Calculated properties

r2SCAN meta-GGA gives SrCo6As4 (P-6m2) a net magnetic moment μ of 0.0 μ_B/atom.
HSE06 hybrid DFT predicts that Li₂BaPu₂O₇ (No. 139) has a calculated energy gap of 2.5 eV.
r2SCAN+rVV10 predicts that K₂MgZn₂Se₄ (No. 12) has an average Bader volume of K of 21.2 Å3, an average Bader volume of Mg of 6.4 Å3, an average Bader volume of Zn of 13.8 Å3 and an average Bader volume of Se of 36.2 Å3.
r2SCAN+U predicts that Li₂BaMnV₂O₈ (No. 147) has a B/G ratio of 1.92, a longitudinal wave velocity of 5.85 km s⁻¹, a shear-wave speed cs of 3.24 km s⁻¹, an average acoustic velocity of 3.61 km s⁻¹, a Debye temperature of 464 K and a minimum lattice thermal conductivity of 1.3 W m-1 K-1.
r2SCAN meta-GGA gives ZrZn₇ (No. 123) a resistivity × MFP, worst axis of 19.3 ×10⁻¹⁶ Ω m².
r2SCAN meta-GGA predicts that MgZrCoPt (No. 216) has an average volume per atom of 16 Å^3/atom.
HSE06 hybrid DFT gives Ca₂La₃NpN₆ (No. 2) a calculated minimum direct energy gap of 1.07 eV.
In the lab, Y2SiO5 (C2/c) shows an optical gap of 6.69 eV (8 K). HSE06 hybrid DFT gives yttrium oxyorthosilicate (No. 62) a calculated energy gap of 6.1 eV.
r2SCAN meta-GGA gives BaCaSn₂O₆ (No. 31) an electron m* (∥ b) of 0.31 m₀, a me* along a of 0.35 m₀ and an electron mass parallel to the c-axis of 0.37 m₀.
r2SCAN meta-GGA gives La₃PtAu₂ (No. 71) an average Bader volume of La of 23.1 Å3, an average Bader volume of Pt of 34.4 Å3 and an average Bader volume of Au of 35.5 Å3.
r2SCAN meta-GGA gives Cr₃AlC₂ (No. 194) a N_3d(EF) of Cr in states/(eV·Cr atom) of 0.95, a N_3p(EF) of Al in states/(eV·Al atom) of 0.13 and a N_2p(EF) of C in states/(eV·C atom) of 0.21.
HSE06 hybrid DFT predicts that C₄H₇K₃O₁₂P₂ (No. 2) has a calculated energy gap of 6.9 eV.